DFT results

compound & space group & method & result & expt. \\
\hline
TlBiCuCl6 & C2, monoclinic & r2SCAN+U+rVV10 & magnetic moment 0.00 μB per atom & - \\
Ba4SbS2 & Cmcm, orthorhombic & r2SCAN+rVV10 & log moment slope with log volume 0.15; hydrostatic bulk modulus 33.0 GPa & - \\
La2CuAlSe5 & Cmc21, orthorhombic & r²SCAN & calculated least direct gap 1.28 eV & - \\
Cs4H2ClF & Imma, orthorhombic & r2SCAN+rVV10 & mean Bader basin volume (Cs) 40.1 Å³; mean Bader basin volume (H) 20.9 Å³; mean Bader basin volume (Cl) 36.1 Å³; mean Bader basin volume (F) 20.2 Å³ & - \\
MgPt3In2 & P2/m, monoclinic & r²SCAN & absorption of a small sphere in water (400 to 700 nm) 21 μm²/μm³; absorption of a small sphere in water (700 to 1350 nm) 5.1 μm²/μm³ & - \\
Fe3PdAl4 & P2/m, monoclinic & r²SCAN & resistivity times mean free path along worst axis 34.6 ×10⁻¹⁶ Ω m² & - \\
CsNaFe2Br8 & P-1 & r2SCAN+U+rVV10 shifted to the HSE06 gap & refractive index at 589 nm (at 16° from a) 1.90; refractive index at 589 nm (nearly perpendicular to the ac plane) 1.92; refractive index at 589 nm (at 26° from c) 1.94 & - \\
C12H7Cl3 & Cc & r2SCAN+rVV10 & mean Bader basin volume (C) 10.2 Å³; mean Bader basin volume (H) 6.3 Å³; mean Bader basin volume (Cl) 29.4 Å³ & - \\
Ti2Ni2Cu2InAl & P-4m2 & r²SCAN & quadrupole coupling size (Cu) 5.72 MHz; highest NQR line (Cu) 3.01 MHz; field gradient Vzz (In) 0.21 ×10²¹ V/m²; field gradient's asymmetry (In) 0.00; quadrupole coupling size (In) 3.96 MHz; highest NQR line (In) 0.659 MHz & - \\
Na2NiMn2O6 & C2/m & r2SCAN+U & volume 10.8 Å³ per atom & - \\
Zr2Se3S3 & Pm & r2SCAN+rVV10 shifted to the HSE06 gap & refractive index at long wavelengths 2.90; electronic permittivity 8.40; refractive index at 589 nm 3.22; birefringence at long wavelengths 0.315; birefringence at 589 nm 0.463; onset of direct absorption at 1 per μm 1.77 eV & - \\
Ru5Ga4Ge & P4/mmm & r²SCAN & nearest neighbours (Ru–Ge) 2.57 Å; nearest neighbours (Ru–Ga) 2.58 Å & - \\
Sc11Si10 & I4/mmm, tetragonal & r²SCAN & mean Bader basin volume (Sc) 11.6 Å³; mean Bader basin volume (Si) 25.9 Å³ & - \\
C19H13N3 & P-1, triclinic & r2SCAN+rVV10 & electron density of states mass 9.2 m_e; effective density of conduction states at 300 K 7e+20 per cm³; distance to the next conduction band 0.09 eV; hole mass 7.2 m_e; hole density of states mass 6.7 m_e; effective density of valence states at 300 K 4.4e+20 per cm³ & - \\
InCl5 & P2/m, monoclinic & r2SCAN+rVV10 & energy above hull 74 meV/atom; cohesive energy 2.50 eV/atom; density 2.95 g/cm³ & - \\
Ba3Si6O9N4 & P3, trigonal & r²SCAN & mean Bader basin volume (Ba) 24.9 Å³; mean Bader basin volume (Si) 3.0 Å³; mean Bader basin volume (O) 16.8 Å³; mean Bader basin volume (N) 16.4 Å³ & - \\
C6H4Cl4GaNSTe & P-1, triclinic & r2SCAN+rVV10 shifted to the HSE06 gap & calculated onset above band gap 0.21 eV; onset of direct absorption at 10 per μm 2.24 eV; direct absorption at 589 nm 3.1 per μm; efficiency of an ideal solar cell 0.5 μm thick by direct absorption 22.7 % & - \\
C8H10Cl2O4Pb2 & P21/c, monoclinic & r2SCAN+rVV10 & volume 10.9 Å³ per atom & volume 11.29 Å³/atom (296 K, diffraction) \\
Fr2HfSe3 & Cmcm, orthorhombic & r2SCAN+rVV10 & field gradient Vzz (Fr) -11.7 ×10²¹ V/m²; field gradient's asymmetry (Fr) 0.84; field gradient Vzz (Hf) 8.65 ×10²¹ V/m²; field gradient's asymmetry (Hf) 0.77; quadrupole coupling size (Hf) 705 MHz; highest NQR line (Hf) 141 MHz & - \\
RbNa2VCl6 & R3, rhombohedral & r2SCAN+U+rVV10 & electron mass (in the ab plane) 11 m_e; electron mass (along c) 10 m_e & - \\
RbPuGeSe3 & P21/m & r2SCAN+rVV10 & magnetic moment 0.83 μB per atom & - \\
Cs2CdTe2 & Ibam, orthorhombic & r2SCAN+rVV10 & formation energy -1.09 eV per atom & - \\
CsAg2InCl6 & R3 & r2SCAN+rVV10 & electrons per atom (filled shells, Cs 5p) 6.0; band centre from the valence band top (filled shells, Cs 5p) -7.12 eV; electrons per atom (filled shells, Ag 4d) 9.9; band centre from the valence band top (filled shells, Ag 4d) -1.90 eV; electrons per atom (filled shells, In 5s) 0.8; band centre from the valence band top (filled shells, In 5s) -7.12 eV & - \\
Na2LiGdI6 & C2, monoclinic & r2SCAN+rVV10 & energy above hull 8 meV/atom; cohesive energy 3.18 eV/atom; density 4.44 g/cm³; formation energy with spin-orbit coupling -1.476 eV/atom & - \\